Calculated properties

Formula  Symmetry  System  Theory  Result  lab value
(SBrF2)(BF4)  Cm  -  r²SCAN+D4  total magnetic moment per atom 0.0 μB per atom  -
Ni₂MnGe  Pmma  -  r²SCAN  formation energy from the elements -0.3 eV atom⁻¹  -
Cu2NiF6  P21/c  -  r²SCAN+U  maximum altermagnetic splitting ΔE_max 0.19 eV; average altermagnetic spin splitting 0.031 eV; stabilization energy of the best altermagnetic state over the best non-altermagnetic state 0.0 meV per magnetic atom  -
kotulskite (palladium monotelluride)  P6₃/mmc  compare: mixture  RPBE  electronic band gap from the Hammer–Hansen–Nørskov (RPBE) functional 0.00 eV  band gap 0 eV (NiAs type, a metal, no gap)
TlRh₂SbO₆  R-3  -  r²SCAN+rVV10  formation energy with respect to competing phases 31 meV/atom  -
KAg2VS4  I-42m  -  GGA-PBE  volume per atom 24 Å³ per atom  -
LaOs₂P₂  P4/nmm  -  r²SCAN  crystallographic density D_x 11.41 g cm⁻³; cohesive energy 6.19 eV atom⁻¹; density of states at the Fermi level 0.52 per eV per atom  -
LiCu₃Be₂  C222₁  no spin  r²SCAN  modulus of elasticity in shear 53 GPa; elastic modulus 136 GPa  -
UB2C  Pmma  -  r²SCAN  negative of the reaction energy with ice 2.45 eV per molecule  -
lithium vanadyl silicate  P4/nmm  -  GGA-PBE  largest atom-resolved magnetic moment 0.67 μ_B; μ_0M 0.00 T; min(E_non-FM) − E_FM -1.6 meV per magnetic atom  ordered moment 0.63 μB (for V, 1.44 K, neutron powder diffraction)
Pd₂CoGa  I4/mmm  -  r²SCAN  total magnetic moment per atom 0.5 μB per atom  -
RbTlBr₃  P4/mmm  -  r²SCAN+rVV10  crystallographic density D_x 5.15 g cm⁻³; formation energy with respect to competing phases 99 meV/atom; cohesive energy 2.68 eV atom⁻¹  -